| compound | symmetry | experimental value | functional | remark | formation enthalpy [eV per atom] |
|---|---|---|---|---|---|
| Mg3Ag2P2S | P4/mmm | - | PET-OMAD-S (machine-learned potential) | - | -0.52 |
| BeTl2PbTe4 | Fmm2 | - | DFT-r2SCAN | - | -0.26 |
| K3BBi2 | C2/c | - | PET-MAD-S 1.6 (machine-learned potential) | - | -0.20 |
| YOs2 | Fd-3m | YOs2 (P63/mmc): formation enthalpy = -74.4 kJ/mol (powder, direct synthesis calorimetry at 1473 K) | PET-OMat-S (machine-learned potential) | - | -0.29 |
| YTiPt2 | P4/mmm | - | PET-OMAD-S (machine-learned potential) | - | -0.96 |
| Sn3Ge12Pb | P3m1 | - | PET-OMat-S (machine-learned potential) | - | 0.08 |
| LaFeO3 | R-3c | LaFeO3 (Pnma): formation enthalpy = -1351 kJ/mol, or -2.801 eV/atom (compiled experimental thermochemistry) | DFT-HSE06 | doubtful: it includes the strain energy of another functional's geometry | -2.65 |
| CsNa2Au3Sb2 | R-3m | - | OFR2 | doubtful: it includes the strain energy of another functional's geometry | -0.41 |